Computed values

optB88-vdW predicts that Ca2Cu3Sn (#166) has a density of states within about 0.2 eV of the Fermi level of 0.468 states/eV per atom.
DFT (PBEsol) predicts that WRh4 (#87) (on the lattice of CrRh4) has a density of states within about 0.2 eV of the Fermi level of 1.092 states/eV per atom.
optB88-vdW gives Ag2LaInSi (#107) a density of states within about 0.2 eV of the Fermi level of 0.393 states/eV per atom.
vdW-DF3-opt2 predicts that Zr4In2BO (#164) has a density of states within about 0.2 eV of the Fermi level of 0.507 states/eV per atom.
hybrid DFT (HSE06) gives CaIrCuZn (#160) a density of states within about 0.2 eV of the Fermi level of 0.344 states/eV per atom and a mean Fermi velocity of 6.437 10⁵ m/s.
r2SCAN+rVV10 gives Au5Cu (#123) a density of states within about 0.2 eV of the Fermi level of 0.255 states/eV per atom.
hybrid DFT (HSE06) predicts that Pb5C4Ge (I-4m2) (+1% biaxial strain in the (001) plane, other dimensions held) has a density of states within about 0.2 eV of the Fermi level of 0.119 states/eV per atom, an energy relative to the unstrained cell of 2.289 meV/atom and a mean in-plane stress, positive in tension of 1.728 GPa.
BEEF-vdW predicts that NiAl2 (#63) has a density of states within about 0.2 eV of the Fermi level of 0.450 states/eV per atom.
DFT (PBEsol) gives PtRhAl2 (#225) a density of states within about 0.2 eV of the Fermi level of 0.635 states/eV per atom and a mean Fermi velocity of 4.873 10⁵ m/s.
DFT (r2SCAN) predicts that rock-salt GaTe (+1.5% biaxial strain in the (001) plane) has a density of states within about 0.2 eV of the Fermi level of 0.416 states/eV per atom, a mean Fermi velocity of 10.77 10⁵ m/s, an energy relative to the unstrained cell of 2.778 meV/atom and a mean in-plane stress, positive in tension of 1.355 GPa.
mBEEF gives Hf4Nb4MgIn (#65) a density of states within about 0.2 eV of the Fermi level of 0.925 states/eV per atom.
r2SCAN+SOC gives body-centered tetragonal In (+2% uniaxial strain along [001]) a density of states within about 0.2 eV of the Fermi level of 0.394 states/eV per atom, a mean Fermi velocity of 16.35 10⁵ m/s, a Drude plasma energy (mean over directions) of 10.55 eV, a Drude plasma energy (in the basal plane) of 10.41 eV, a Drude plasma energy (along c) of 10.82 eV and a resistivity times mean free path, ρλ (mean over directions) of 7.501 10⁻¹⁶ Ω m². In experiments on unstrained In (I4/mmm), the plasma energy is 10.9 eV (unrestricted Drude plus two-Lorentz fit).
rev-vdW-DF2 predicts that Ti3In2Al (#123) (on the lattice of Sc3In2Al) has a density of states within about 0.2 eV of the Fermi level of 1.093 states/eV per atom.
DFT (r2SCAN) gives Ti2CGe (#160) a density of states within about 0.2 eV of the Fermi level of 0.430 states/eV per atom, a mean Fermi velocity of 4.733 10⁵ m/s, a Drude plasma energy (mean over directions) of 4.874 eV, a Drude plasma energy (in the basal plane) of 5.510 eV, a Drude plasma energy (along c) of 3.249 eV and a resistivity times mean free path, ρλ (mean over directions) of 12.00 10⁻¹⁶ Ω m².
DFT (PBEsol) predicts that orthorhombic WB (-1.2% uniaxial strain along [010]) has a density of states within about 0.2 eV of the Fermi level of 0.388 states/eV per atom, a mean Fermi velocity of 6.800 10⁵ m/s, an energy relative to the unstrained cell of 1.811 meV/atom and a uniaxial stress, positive in tension of -4.911 GPa.
HSE06+D3(BJ) predicts that ScAuTe3 (Cmc21) has a density of states within about 0.2 eV of the Fermi level of 0.306 states/eV per atom.
DFT (r2SCAN) gives CoNiCuAl3 (#156) a density of states within about 0.2 eV of the Fermi level of 0.394 states/eV per atom, a Drude plasma energy (mean over directions) of 4.898 eV, a Drude plasma energy (in the basal plane) of 5.064 eV, a Drude plasma energy (along c) of 4.549 eV, a resistivity times mean free path, ρλ (mean over directions) of 12.57 10⁻¹⁶ Ω m² and a resistivity times mean free path, ρλ (in the basal plane) of 11.68 10⁻¹⁶ Ω m².
OFR2 predicts that PdCoO2 delafossite (+1.2% shear strain between [11-20] and [0001]) has a density of states within about 0.2 eV of the Fermi level of 0.163 states/eV per atom and a mean Fermi velocity of 5.192 10⁵ m/s.
r2SCAN+D3(BJ) predicts that ZrPt2Se6 (#164) (at 8 GPa) has a density of states within about 0.2 eV of the Fermi level of 0.141 states/eV per atom.
MS2 gives NbSe (#187) a density of states within about 0.2 eV of the Fermi level of 0.675 states/eV per atom and a mean Fermi velocity of 5.207 10⁵ m/s.
DFT (PBEsol) predicts that CaLa2Zn (#123) (+1.6% biaxial strain in the (100) plane) has a density of states within about 0.2 eV of the Fermi level of 1.171 states/eV per atom, a mean Fermi velocity of 2.425 10⁵ m/s, an energy relative to the unstrained cell of 2.092 meV/atom and a mean in-plane stress, positive in tension of 0.615 GPa.
DFT-LDA predicts that TaNb4 (R-3m) (on the lattice of TaMo4) has a density of states within about 0.2 eV of the Fermi level of 1.302 states/eV per atom.
rMS-RPBEl predicts that TaNi (#123) has a density of states within about 0.2 eV of the Fermi level of 0.929 states/eV per atom and a mean Fermi velocity of 4.648 10⁵ m/s.
vdW-DF-cx predicts that WInO4 (#65) (+2% biaxial strain in the (001) plane) has a density of states within about 0.2 eV of the Fermi level of 0.205 states/eV per atom, an energy relative to the unstrained cell of 8.299 meV/atom and a mean in-plane stress, positive in tension of 5.381 GPa.
hybrid DFT (HSE06) predicts that Ru2PtAg (#47) has a density of states within about 0.2 eV of the Fermi level of 0.688 states/eV per atom and a mean Fermi velocity of 5.758 10⁵ m/s.
vdW-DF3-opt2 predicts that YPdAl5 (P4/mmm) (on the lattice of YNiAl5) has a density of states within about 0.2 eV of the Fermi level of 0.299 states/eV per atom.
DFT-LDA predicts that BaMgCu2 (R-3m) (on the lattice of BaMgAu2) has a density of states within about 0.2 eV of the Fermi level of 0.549 states/eV per atom and a mean Fermi velocity of 5.260 10⁵ m/s.
r2SCAN+SOC predicts that PdPt2Bi2 (#166) (+2% biaxial strain in the (0001) plane) has a density of states within about 0.2 eV of the Fermi level of 0.472 states/eV per atom, an energy relative to the unstrained cell of 8.127 meV/atom and a mean in-plane stress, positive in tension of 2.967 GPa.
DFT (PBEsol) predicts that CrB-type YGe (Cmcm) has a density of states within about 0.2 eV of the Fermi level of 0.492 states/eV per atom, a mean Fermi velocity of 4.653 10⁵ m/s, a Drude plasma energy (mean over directions) of 3.774 eV and a resistivity times mean free path, ρλ (mean over directions) of 17.84 10⁻¹⁶ Ω m².
WC gives YCu2Al3 (P6/mmm) (+4.5% shear strain between [0001] and [11-20]) a density of states within about 0.2 eV of the Fermi level of 0.273 states/eV per atom.
DFT-LDA predicts that Pt4AgTiCu4 (#47) has a density of states within about 0.2 eV of the Fermi level of 0.516 states/eV per atom.
DFT (PBEsol) gives CuAg2Al (#139) a density of states within about 0.2 eV of the Fermi level of 0.286 states/eV per atom, a shear modulus (Hill average) of 35.84 GPa, a Young's modulus (Hill average) of 98.38 GPa, an elastic constant C11 of 154.1 GPa, an elastic constant C12 of 117.9 GPa and an elastic constant C13 of 119.8 GPa.